With r2SCAN, we obtain for SrPdGe3 in I4mm a hyperbolic bandwidth of 0.00 eV, a CIELAB chroma of 4, a perceptual lightness L* of 75, a CIELAB a* of 3, a b* component in CIE L*a*b* color space of -3 and a plasma energy (minimum over polarisation directions) of 4.13 eV. With r2SCAN, we obtain for LiYAu2 in #225 a calculated energy band gap of 0.00 eV. Calculations on lead hafnate in #46 with r2SCAN (remark: without LO-TO splitting) yield a top zone-centre optical mode of 804 cm^-1. Calculations on ordered Sr0.5Ca0.5PdP in #187 with r2SCAN yield a ρ of 5.33 g cm⁻³, an energy above the lowest-energy combination of other phases of 7 meV/atom, a cohesive energy of 4.26 eV/atom and a density of states at the Fermi energy of 0.45 per eV per atom. With r²SCAN+rVV10, we obtain for Ga3Te4Cl in #11 an electron density-of-states effective mass of 0.22 m_e, a smallest principal value of the conduction-band effective mass tensor of 0.12 m_e, a m*_e along the heaviest axis of 1.05 m_e, an energy of the next band above the CBM at the same k-point, relative to the CBM of 0.38 eV, a valence-band DOS effective mass of 1.58 m_e and a minimum eigenvalue of the hole effective-mass tensor of 0.22 m_e. Calculations on MoO3·H2O in #9 with r²SCAN+rVV10 (remark: without LO-TO splitting) yield a top zone-centre optical mode of 3419 cm^-1. With r2SCAN, we obtain for NaLaGeS4 in P21 a formation energy from the elements of -1.44 eV/atom. With vdW-DF-cx, we obtain for palladium monotelluride in #166 a cell volume per atom of 22.3 Å^3/atom. As measured, PdTe (P63/mmc) has a volume of 21.17 Å³/atom (diffraction). With HSE06, we obtain for Hg2Zn3(CN)4Cl2 in C222 a calculated energy band gap of 4.51 eV. Calculations on Cs2BiReO6 in Cm with r2SCAN yield a cell volume per atom of 23.6 Å^3/atom. Calculations on hexagonal potassium bismuthide in #194 with HSE06 yield a calculated energy band gap of 0.54 eV. With r²SCAN, from the optical spectrum, we obtain for CaCuGa in Pnma an intraband plasma energy ħω_p of 4.15 eV. With r2SCAN, we obtain for Sr3PbN in Pm-3m a plasma energy (minimum over polarisation directions) of 2.52 eV, a flat-surface absorptance averaged over the solar spectrum of 67 %, a quasi-static Q_LSPR (−ε_1/ε_2) at 633 nm of 0.00 and a spectral reflectance at 633 nm of 12 %. Calculations on yttrium pyrogermanate in #92 with HSE06 yield a cell volume per atom of 13.1 Å^3/atom. Experimentally, it has a volume of 13.02 Å³/atom (diffraction). With r²SCAN+D4, we obtain for N2S3O in #9 a cell volume per atom of 18.4 Å^3/atom. Calculations on CaCuH3 in #221 with r2SCAN yield an α²F-weighted log-average phonon energy from r2SCAN of 73.5 meV and a λ⟨ω²⟩ (r2SCAN) of 1921 meV². Calculations on Tl2SnO2 in #166 with r²SCAN with spin-orbit coupling yield a signed inversion gap at the r2SCAN level (positive if normal, negative if inverted) of -0.09 eV. Calculations on Ba2NiZrO6 in #225 with r2SCAN yield an electronic dielectric constant of 8.35, a frequency of the lowest-lying optical mode of 135 cm^-1, a highest phonon frequency at Γ with the non-analytical term correction of 712 cm^-1, a largest principal refractive index of 2.89 and a maximum principal value of the zirconium Born effective charge tensor of 8.09 e. Calculations on MgGa2 in #63 with r2SCAN yield a net magnetic moment μ of 0.00 μB/atom. With r²SCAN+D4, we obtain for RhI2Br in #12 a smallest energy separation to the next band among states near the valence band maximum of 0.12 eV, a minimum eigenvalue of the hole effective-mass tensor of 2.37 m_e, a highest hole effective mass in any crystal direction of 3.88 m_e, an energy separation to the next band at the valence band maximum of 0.38 eV, a hole effective mass averaged in the layer plane of 2.76 m_e and an energy of the lowest opposite-spin conduction state above the conduction band minimum of 0.00 eV. With r²SCAN+rVV10, we obtain for β-potassium ditelluride a cell volume per atom of 40.6 Å^3/atom. Measurements on it find a volume of 42.70 Å³/atom (diffraction). Calculations on Cs2SbBr6 in #225 with r²SCAN+rVV10 yield a net magnetic moment μ of 0.00 μB/atom. Calculations on Cs3NiH4F in P4/mmm with r²SCAN+rVV10 yield a ρ of 4.22 g cm⁻³, an energy above the lowest-energy combination of other phases of 22 meV/atom and a cohesive energy of 2.78 eV/atom. Calculations on InSnSBr in #31 with optB86b-vdW yield a formation energy from the elements of -0.60 eV/atom. Calculations on K2LiVO4 in #82 with GW (G₀W₀@r²SCAN) yield a calculated energy band gap of 6.87 eV. Calculations on AuCu3-type YbTl3 with anisotropic Eliashberg theory in PBEsol yield a superconducting transition temperature from anisotropic Eliashberg theory of 0.4 K. Calculations on Hf2GeWN6 in #146 with r2SCAN yield a ρ of 9.40 g cm⁻³ and a cohesive energy of 6.25 eV/atom. Calculations on KHgSbSe3 in #198 with r²SCAN+rVV10 yield a ρ of 4.69 g cm⁻³, an energy above the lowest-energy combination of other phases of 47 meV/atom and a cohesive energy of 2.67 eV/atom. With r2SCAN, we obtain for YAgS2 in #109 an electronic dielectric constant of 6.84, a frequency of the lowest-lying optical mode of 7 cm^-1, a highest phonon frequency at Γ with the non-analytical term correction of 345 cm^-1 and a ν(Ag) for oscillation in unison with its own images of 47 cm^-1. With r2SCAN, we obtain for LiMgIn2 in #139 a flat-surface absorptance averaged over the solar spectrum of 20 %, a quasi-static Q_LSPR (−ε_1/ε_2) at 250 nm of 2.47, a spectral reflectance at 250 nm of 77 %, a visible light transmittance of a film 10 nm thick of 29 %, a ΔR between polarizations at 250 nm of 4 points and a median-to-maximum ratio of the plasma frequencies along the three principal axes of 1. Calculations on Cs3PO2S2 in #62 with r²SCAN+rVV10 yield a ρ of 3.91 g cm⁻³, an energy above the lowest-energy combination of other phases of 23 meV/atom and a cohesive energy of 4.05 eV/atom. Calculations on scheelite-type sodium perrhenate with HSE06 yield a calculated lowest direct bandgap of 5.14 eV.